Calculated properties

crystal & space group & system & functional & remark & result & expt. \\
\hline
Mg2GdPd & I4/mmm & - & MACE-MPA-0 (machine-learned potential) & doubtful & Debye temperature from elastic wave velocities 185.4 K & - \\
wurtzite HgTe & - & - & MACE-MPA-0 (machine-learned potential) & without LO-TO splitting & maximum zone-center phonon frequency (no LO-TO splitting) 121 1/cm & HgTe (zinc blende, F-43m): highest zone-centre phonon = 116 cm⁻¹ (film, 1.5 K, resonant Raman scattering) \\
Lu3C2 & P-3m1 & - & PET-MAD-S 1.6 (machine-learned potential) & - & cell volume per atom 18.4 A^3/atom & - \\
RuNiCoGa & F-43m & - & LDA & - & cell volume per atom 11.6 A^3/atom & - \\
defect chalcopyrite CdAl2Se4 & I-4 & +0.8% biaxial strain in the (001) plane & r2SCAN & doubtful & orientationally averaged effective hole mass (harmonic average) 1.191 m_e & - \\
FeMnPtAu5 & Pmm2 & - & PBEsol & - & lowest optical phonon frequency at Γ (imaginary shown as negative) 48.61 1/cm & - \\
TaNb2W3Al2 & C2 & - & r2SCAN & - & density of states N(E) averaged over approximately E_F ± 0.2 eV 0.948 states/eV per atom & - \\
Hf2NiSi2 & C2/m & - & r2SCAN & - & Debye temperature from elastic wave velocities 399.0 K & - \\
WRhNi2 & P4/mmm & - & LDA & doubtful: it includes the strain energy of another functional's geometry & formation energy per atom -0.05 eV/atom & - \\
MgCo2BiO6 & R3 & at 4 GPa & PBEsol & - & cell volume per atom 9.8 A^3/atom & - \\
Ag3PS4 & Pmn21 & -2.4% uniaxial strain along [010] & r2SCAN & - & conduction-band effective mass 0.24 m_e & - \\
Sr2Hg2InGa5 & C2 & - & r2SCAN & - & density of states N(E) averaged over approximately E_F ± 0.2 eV 0.282 states/eV per atom & - \\
In4AlPBi4 & Imm2 & on the lattice of In4AlPSb4 & PBEsol & - & density of states N(E) averaged over approximately E_F ± 0.2 eV 0.085 states/eV per atom & - \\
Rh3Au & Pm-3m & - & MACE-MPA-0 (machine-learned potential) & - & cell volume per atom 15.0 A^3/atom & - \\
C20H14S2 & P21/c & - & rVV10 & - & conduction-band effective mass 2.15 m_e & - \\
Cd3Zn2S3Te2 & I-4m2 & - & PBEsol & - & bulk modulus K 57 GPa & - \\